Calculated properties

triclinic ZrTiTe6 [P-1, triclinic] by HSE06+D3(BJ) => volume per atom 25.9 A^3/atom
Zr3TiPt4Pd8 [I4/mmm] by PBEsol => volume per atom 15.4 A^3/atom
orthorhombic Ti2NbSb [Ama2, orthorhombic], ε_biax = -0.75% in the (001) plane by r2SCAN => volume per atom 17.8 A^3/atom
cubic HfMnRhNi [F-43m, cubic] by revTPSS => volume per atom 14.6 A^3/atom
cubic Rb2SiH6 [Fm-3m, cubic], ε_biax = -2% in the (111) plane by r2SCAN => volume per atom 14.4 A^3/atom
MnFeZn2 [I4/mmm], at 3 GPa by HISS => volume per atom 14.1 A^3/atom
monoclinic aluminum orthoniobate by PET-OMat-S (machine-learned potential) => volume per atom 12.2 A^3/atom
Ni3Co7 [C2/m] by PET-OMat-S (machine-learned potential) => volume per atom 10.8 A^3/atom
orthorhombic RuGe2 [Cmce, orthorhombic] by PET-OMat-S (machine-learned potential) => volume per atom 16.6 A^3/atom
A15 Cr3Pt, under an applied pressure of 5 GPa by MACE-MPA-0 (machine-learned potential) => volume per atom 12.7 A^3/atom; vs observed: Cr3Pt (Pm-3n) at ambient pressure: volume = 13.03 Å³/atom (diffraction)
In4GaP3As2 [Imm2] by PET-OMat-S (machine-learned potential) => volume per atom 26.4 A^3/atom
cubic EuPd3B [Pm-3m, cubic] by PBEsol => volume per atom 15.8 A^3/atom; vs observed: volume = 14.78 Å³/atom (diffraction)